CoFe8Ni3 (space group P2/m, monoclinic), on the lattice of CoFe8Pt3 by HSEsol => calculated band-gap energy 0.0 eV
C6H3Cl3 (space group C2/c, monoclinic) by GW (G₀W₀@r2SCAN) => calculated minimum direct band gap 6.409 eV
VFe (space group P4/mmm) by r2SCAN+SOC (remark: doubtful) => net spin moment 0.4 μB per atom; vs measured: VFe (CuZn type, Pm-3m): saturation moment per atom = 0.49 μB (0 K, ordered state)
Pb4ZnSeTe4 (space group Cm, monoclinic) by PET-MAD-S 1.6 (machine-learned potential) => G_VRH 11.77 GPa, modulus of elasticity (Hill average) 29.36 GPa, Poisson's ratio ν_H in the Hill approximation 0.247, longitudinal sound velocity v_l (polycrystalline) 2.212 km/s, aggregate shear-wave velocity V_S 1.282 km/s, elastic-constant Debye temperature T_D 130.2 K
Al6N2P3As (space group P3m1), +2% biaxial strain in the (0001) plane by LAK => calculated minimum direct band gap 0.335 eV
NiSn2 (space group I4/mcm) by r²SCAN => V/N 19 Å^3/atom
Zn2CdTe3 (space group Cmc2_1, orthorhombic) by GW (G₀W₀@r2SCAN) => calculated band-gap energy 2.2 eV
Rb2GeSb2 (space group Ibam) by rVV10 (remark: doubtful: it includes the strain energy of another functional's geometry) => formation energy from the elements -0.3 eV/atom
Co2As (dicobalt arsenide) (space group I4/mmm, tetragonal) by HSE => formation energy from the elements 0.2 eV/atom; vs measured: Co2As (phase not stated): formation enthalpy = -13.5 kcal/mol (298 K)
LaLuCu2O4 (space group P-3m1) by SevenNet-l3i5 (machine-learned potential) => lowest zone-center optical phonon frequency (negative if imaginary) 29.47 cm^-1
CH7P7O4 (space group Pc), at 4.5 GPa by rVV10 => maximum first-shell P–neighbour separation r_max 2.293 Å, volumetric change -17.22 %
body-centered tetragonal indium metal by r²SCAN => V/N 26 Å^3/atom; vs measured: volume = 26.14 Å³/atom (diffraction)
L10 PdHg by GGA-PBEsol (remark: without LO-TO splitting) => highest phonon wavenumber at q = 0 (without LO–TO splitting) 167 cm^-1
Ca2MgPd4Al3 (space group P-4m2, tetragonal) by r²SCAN => formation energy from the elements -0.8 eV/atom
GeSi13 (space group Cm, monoclinic), +1.6% uniaxial strain along [010] by GFN1-xTB (tight binding) (remark: doubtful: the gap is so narrow that the bands may be inverted) => electron effective mass m* 0.34 m0
Mg3SSe2 (space group P3m1, trigonal) by TPSS => hole eff. mass (directional harmonic avg.) 0.812 m0